First-principles data

Compound  Space group  System  Functional  Remark  Result  expt.
Ag2BeGeS4  I-4, #82  (121) slab  r2SCAN meta-GGA  -  surface energy 0.51 J/m2  -
Ta4W2Mo3  I4/mmm, #139  slab: large  RPBE  -  adsorption energy of CO by RPBE -1.783 eV  -
In5As3S3  Pmm2, #25  (100) slab  r2SCAN meta-GGA  -  surface energy 0.49 J/m2  -
ErHgIn2  Cmcm  -  r2SCAN+rVV10  -  formation energy -0.45 eV/atom  -
CaPt2In3  C2/m, #12  -  r2SCAN meta-GGA  -  bulk modulus 89 GPa  -
CuCrAs2S6  P-31c, #163  -  r2SCAN+rVV10  the magnetic order is undecided  largest atomic moment 2.75 μB; magnetisation 0.00 T; lead of parallel spins over the best other order -1 meV per magnetic atom  -
FeO  C2/c, #15  -  r2SCAN+U  -  largest atomic moment 3.39 μB; magnetisation 0.00 T; lead of parallel spins over the best other order -52 meV per magnetic atom  FeO (Fm-3m): ordered moment = 4.03 μB (for Fe, for the composition Fe₀.₉₉O, at 8 K, by neutron diffraction, on a powder)
Sc2HfS4  Cmmm  -  r2SCAN meta-GGA  -  formation energy -2.05 eV/atom  -
TlAg15Ga16Se24S8  P1, #1  -  r2SCANh  -  volume 24.1 Å³/atom  -
ordered In0.5Al0.5Sb  P-4m2, #115  neutral Al monovacancy  r2SCAN+rVV10  -  change of the net moment by a vacancy 0.00 μB  -
ScBe2  P6/mmm, #191  no spin  r2SCAN+rVV10  -  density 2.54 g/cm³; cohesive energy 4.05 eV/atom; states at Fermi level 0.477 per eV per atom  -
CuMg2InSe4  I-42m, #121  elements: metals  r2SCAN meta-GGA  -  energy of the cheapest swap of two unlike atoms 0.21 eV  -
DyIr2Si2  I4/mmm, #139  (001) slab, another cut  r2SCAN meta-GGA  -  work function 2.89 eV  -
Ag3AsSe4  I-42m  temperature: 300, bands: hse06, doping: 20  r2SCAN's bands fitted to HSE06's (with spin-orbit coupling)  -  band gap of the bands used, in HSE06 with spin-orbit coupling, negative for an overlap 0.56 eV  -
ordered AgIn0.5Ga0.5TeSe  C2, #5  -  HSE06 hybrid DFT  -  calculated least direct gap 1.15 eV  -
Zr3S  P42/n, #86  -  r2SCAN meta-GGA  -  volume 19.3 Å³/atom  -
Nb3Tc2  I4/mmm, #139  -  r2SCAN meta-GGA  -  density 9.59 g/cm³; energy above competing phases 0 meV/atom; cohesive energy 6.72 eV/atom; states at Fermi level 0.41 per eV per atom  -
KCu9Si4  I4/mcm, #140  (101) slab  r2SCAN meta-GGA  -  surface energy 1.30 J/m2  -
TiP2  Pnma  -  r2SCAN meta-GGA  -  bulk modulus 137 GPa  -
SrAu2Ge2  I4/mmm, #139  -  r2SCAN+rVV10  -  magnetic moment 0.00 μB/atom  -
ordered AgGaSe1.5S0.5  C2, #5  Co-on-Ga substitution  the study of a defect (r2SCAN, against HSE06's band edges)  -  defect's formation energy in mid-gap, under the growth that favours it 0.48 eV  -
Zr6ON2  Pnnm, #58  -  r2SCAN meta-GGA  -  elongation of the equilibrium shape 1.12; flatness of the equilibrium shape 1.042; share of the equilibrium shape on its main form of face 25 %; mean surface energy of the equilibrium shape 1.91 J/m²; formation energy of a 5 nm particle -1.306 eV per atom; sphericity of the equilibrium shape 0.96  -
Y3Co2Ge4  C2/m  -  r2SCAN meta-GGA  -  shear modulus 60 GPa; Young's modulus 149 GPa  -
TiNbN2  P4/mmm, #123  -  RPA on RPBE's orbitals, for r2SCAN's lowest face  -  surface energy by the RPA 1.61 J/m²  -
Zn2Mo3O8  P63mc, #186  Ag-on-Zn substitution  r2SCAN, against HSE06's band edges  -  defect's donor level, below the conduction-band bottom 2.05 eV; defect's acceptor level, above the valence-band top 1.25 eV; defect's deepest level, from the nearer band edge 1.25 eV; peak of the defect's emission 1.30 eV; defect's classical barrier to capture 1.17 eV  -
Bi5Pt2O12  C2/m, #12  -  r2SCAN meta-GGA  -  formation energy -1.05 eV/atom  -
ZnNiGeO4  P4122  -  r2SCAN+U  -  calculated band gap 2.58 eV  -
LiSnSbSe3  P3m1, #156  -  the study of doping limits (r2SCAN+rVV10, against HSE06's band edges)  -  n-type doping limit below the conduction-band bottom 0.67 eV; p-type doping limit above the valence-band top -0.19 eV  -
Hf15SiO32  P1, #1  -  r2SCAN meta-GGA  -  density 10.01 g/cm³; energy above competing phases 67 meV/atom; cohesive energy 7.67 eV/atom  -
Ca2MgBi2  Cmc21  -  r2SCAN+rVV10  -  energy of the cheapest swap of two unlike atoms 1.09 eV  -
Cu8ZnBe15Ga8Te32  P-4  -  HSEsol  -  calculated band gap 1.60 eV  -
mullite-type Bi2Ga4O9  -  (010) slab  r2SCAN+rVV10  about 0.8 eV less on a face of like energy; the crystal distorts in a learned potential  semilocal ionisation energy 6.21 eV; semilocal electron affinity 2.87 eV  -